Simulation summary

TlSrPS4 (Pnma) by hybrid DFT (HSE06) -> ε_∞ 4.88, refractive index 2.21, refractive index anisotropy (Δn) 0.102, reflectivity below the band gap 0.142, electronic polarizability 23.9 Å³ per formula unit
Cs2GeSe4 (C2/m) by r²SCAN and r²SCAN+rVV10 -> ε_∞ 4.26, lattice contribution to the static dielectric constant 2.49, refractive index 2.06, refractive index anisotropy (Δn) 0.186, reflectivity below the band gap 0.121, electronic polarizability 31.0 Å³ per formula unit
SrCoF5 (C2/c) by hybrid DFT (HSE06) -> ε_∞ 2.21, refractive index 1.49, refractive index anisotropy (Δn) 0.053, reflectivity below the band gap 0.038, electronic polarizability 7.60 Å³ per formula unit
Sr2Ca2BiSbO (I4mm) by r²SCAN and r²SCAN+rVV10 -> ε_∞ 7.82, lattice contribution to the static dielectric constant 9.92, refractive index 2.80, refractive index anisotropy (Δn) 0.133, reflectivity below the band gap 0.224, electronic polarizability 32.3 Å³ per formula unit
hexagonal TlNiF3 by hybrid DFT (HSE06) -> ε_∞ 3.14, refractive index 1.77, refractive index anisotropy (Δn) 0.004, reflectivity below the band gap 0.078, electronic polarizability 7.05 Å³ per formula unit
BaAgScSeS2 (Cmcm) by DFT (r2SCAN) -> ε_∞ 6.82, lattice contribution to the static dielectric constant 20.8, refractive index 2.61, refractive index anisotropy (Δn) 0.278, reflectivity below the band gap 0.199, electronic polarizability 22.7 Å³ per formula unit
Ca3Co2O6 (C2/c) by r²SCAN+U and HSE06 -> ε_∞ 4.70, lattice contribution to the static dielectric constant 12.7, refractive index 2.17, refractive index anisotropy (Δn) 0.370, reflectivity below the band gap 0.136, electronic polarizability 16.2 Å³ per formula unit
Ca2CrO3(PO4) (Cm) by hybrid DFT (HSE06) -> ε_∞ 3.04, refractive index 1.74, refractive index anisotropy (Δn) 0.042, reflectivity below the band gap 0.073, electronic polarizability 14.7 Å³ per formula unit
Cu3TaTeS3 (R3m) by DFT (r2SCAN) -> ε_∞ 6.53, lattice contribution to the static dielectric constant 0.30, refractive index 2.55, refractive index anisotropy (Δn) 0.036, reflectivity below the band gap 0.191, electronic polarizability 27.3 Å³ per formula unit
rhombohedral GaF3 by hybrid DFT (HSE06) -> ε_∞ 2.16, refractive index 1.47, refractive index anisotropy (Δn) 0.008, reflectivity below the band gap 0.036, electronic polarizability 3.07 Å³ per formula unit; vs measured: refractive index 1.457 (at 589 nm, only one index listed)
MoTe2O7 (P21/c) by hybrid DFT (HSE06) -> ε_∞ 4.16, refractive index 2.04, refractive index anisotropy (Δn) 0.120, reflectivity below the band gap 0.117, electronic polarizability 18.4 Å³ per formula unit
BiSbS3 (Pnma) by hybrid DFT (HSE06) -> ε_∞ 9.87, refractive index 3.14, refractive index anisotropy (Δn) 0.678, reflectivity below the band gap 0.267, electronic polarizability 23.7 Å³ per formula unit
Zr3WN6 (Cmc21) by hybrid DFT (HSE06) -> ε_∞ 7.97, refractive index 2.82, refractive index anisotropy (Δn) 0.174, reflectivity below the band gap 0.227, electronic polarizability 20.9 Å³ per formula unit
KNaGdTaO5 (P4/nmm) by r²SCAN and HSE06 -> ε_∞ 3.16, lattice contribution to the static dielectric constant 9.89, refractive index 1.78, refractive index anisotropy (Δn) 0.047, reflectivity below the band gap 0.078, electronic polarizability 13.2 Å³ per formula unit
high-temperature monoclinic BiPO4 by hybrid DFT (HSE06) -> ε_∞ 3.65, refractive index 1.91, refractive index anisotropy (Δn) 0.117, reflectivity below the band gap 0.098, electronic polarizability 9.13 Å³ per formula unit
Sc4Ti3O12 (P-1) by hybrid DFT (HSE06) -> ε_∞ 4.82, refractive index 2.19, refractive index anisotropy (Δn) 0.069, reflectivity below the band gap 0.140, electronic polarizability 27.3 Å³ per formula unit
BiSe2 (C2/m) by hybrid DFT (HSE06) -> ε_∞ 11.5, refractive index 3.39, refractive index anisotropy (Δn) 0.666, reflectivity below the band gap 0.296, electronic polarizability 16.4 Å³ per formula unit
wolframite-type FeVO4 (P2/c) by r²SCAN+U and HSE06 -> ε_∞ 7.09, lattice contribution to the static dielectric constant 30.2, refractive index 2.66, refractive index anisotropy (Δn) 0.365, reflectivity below the band gap 0.206, electronic polarizability 9.52 Å³ per formula unit
Ba2Co2ClF7 (P21/m) by r²SCAN+U and HSE06 -> ε_∞ 2.55, lattice contribution to the static dielectric constant 7.34, refractive index 1.60, refractive index anisotropy (Δn) 0.050, reflectivity below the band gap 0.053, electronic polarizability 15.5 Å³ per formula unit
RbCu2TaTe4 (Ama2) by r²SCAN and r²SCAN+rVV10 -> ε_∞ 6.90, lattice contribution to the static dielectric constant 2.69, refractive index 2.63, refractive index anisotropy (Δn) 0.212, reflectivity below the band gap 0.201, electronic polarizability 39.1 Å³ per formula unit
TmMoO4F (P21/c) by hybrid DFT (HSE06) -> ε_∞ 3.38, refractive index 1.84, refractive index anisotropy (Δn) 0.048, reflectivity below the band gap 0.087, electronic polarizability 9.92 Å³ per formula unit
LiNbO3-type LiUO3 by hybrid DFT (HSE06) -> ε_∞ 4.33, refractive index 2.08, refractive index anisotropy (Δn) 0.067, reflectivity below the band gap 0.123, electronic polarizability 8.04 Å³ per formula unit
MgFeP4O12 (C2/c) by hybrid DFT (HSE06) -> ε_∞ 2.54, refractive index 1.59, refractive index anisotropy (Δn) 0.018, reflectivity below the band gap 0.052, electronic polarizability 17.5 Å³ per formula unit
wolframite-type MgWO4 by hybrid DFT (HSE06) -> ε_∞ 3.93, refractive index 1.98, refractive index anisotropy (Δn) 0.187, reflectivity below the band gap 0.108, electronic polarizability 7.73 Å³ per formula unit; vs measured: refractive index 2.2027 (at 633 nm, greatest principal value, prism coupler)